{"compound": "Ba3Ir(CN)3", "space_group": "P63/m", "method": "hybrid DFT (HSE06)", "theoretical min. direct gap [eV]": 1.75, "theoretical band gap with SOC [eV]": 1.18, "density [g/cm^3]": 5.29, "formation energy ΔE_cp relative to the most competing phases [meV per atom]": -109}
{"compound": "Mg2SiO4", "space_group": "Fd-3m", "method": "hybrid DFT (HSE06)", "theoretical min. direct gap [eV]": 7.00, "density [g/cm^3]": 3.57, "formation energy ΔE_cp relative to the most competing phases [meV per atom]": 67, "observed": "density 3548 kg/m³ (ringwoodite (γ spinel), 290 K, high-pressure phase, value at zero pressure); Mg2SiO4 (forsterite, Pnma): band gap 7.8 eV"}
{"compound": "Mo2Te3Se", "space_group": "P3m1", "method": "hybrid DFT (HSE06)", "theoretical min. direct gap [eV]": 1.18, "theoretical band gap with SOC [eV]": 0.98}
{"compound": "AlSiSe3", "space_group": "P-31m", "method": "hybrid DFT (HSE06)", "theoretical min. direct gap [eV]": 2.98, "theoretical band gap with SOC [eV]": 2.51}
{"compound": "hübnerite (MnWO4)", "method": "r²SCAN+U", "theoretical min. direct gap [eV]": 2.68, "theoretical band gap with SOC [eV]": 2.55}
{"compound": "Li2SiOS2", "space_group": "Cmc21", "method": "hybrid DFT (HSE06)", "theoretical min. direct gap [eV]": 4.79}
{"compound": "Bi14MoO24", "space_group": "P1", "method": "hybrid DFT (HSE06)", "theoretical min. direct gap [eV]": 4.07, "theoretical band gap with SOC [eV]": 3.62, "density [g/cm^3]": 8.30, "formation energy ΔE_cp relative to the most competing phases [meV per atom]": -4}
{"compound": "LiBiGe3Te5", "space_group": "R3m", "method": "hybrid DFT (HSE06)", "theoretical min. direct gap [eV]": 1.31, "theoretical band gap with SOC [eV]": 0.34}
{"compound": "BaCuScS3", "space_group": "Cmcm", "method": "hybrid DFT (HSE06)", "theoretical min. direct gap [eV]": 1.99, "observed": "optical gap 2.06 eV (at an unstated temperature, by diffuse reflectance, on a powder)"}
{"compound": "GeAsTe3", "space_group": "R-3", "method": "hybrid DFT (HSE06)", "theoretical min. direct gap [eV]": 0.84, "theoretical band gap with SOC [eV]": 0.55}
{"compound": "Y3AlO6", "space_group": "Cmc21", "method": "hybrid DFT (HSE06)", "theoretical min. direct gap [eV]": 6.22, "theoretical band gap with SOC [eV]": 6.07}
{"compound": "Sb(PO4)(OH)", "space_group": "P-1", "method": "hybrid DFT (HSE06)", "theoretical min. direct gap [eV]": 3.51}
{"compound": "SmErO3", "space_group": "Pnma", "method": "hybrid DFT (HSE06)", "remark": "4f levels left out", "theoretical min. direct gap [eV]": 6.26, "theoretical band gap with SOC [eV]": 6.23}
{"compound": "Ge3F8", "space_group": "P21/c", "method": "hybrid DFT (HSE06)", "theoretical min. direct gap [eV]": 5.88, "theoretical band gap with SOC [eV]": 5.87}
{"compound": "paratellurite (TeO2)", "system": "treated as non-magnetic", "method": "hybrid DFT (HSE06)", "theoretical min. direct gap [eV]": 4.21, "density [g/cm^3]": 5.75, "observed": "TeO2 (alpha-TeO2 (paratellurite), P41212): smallest direct gap 3.79 eV (powder, diffuse reflectance spectroscopy); TeO2 (α (paratellurite), P41212): density 6 g/cm³ (single crystal)"}
{"compound": "stannite Cu2ZnGeS4", "method": "HSE06+D3", "theoretical min. direct gap [eV]": 1.86, "theoretical band gap with SOC [eV]": 1.84, "density [g/cm^3]": 4.50, "formation energy ΔE_cp relative to the most competing phases [meV per atom]": 6, "observed": "band gap 2.25 eV (stannite, 300 K, direct), density 4.354 g/cm³ (stannite, 300 K, X-ray)"}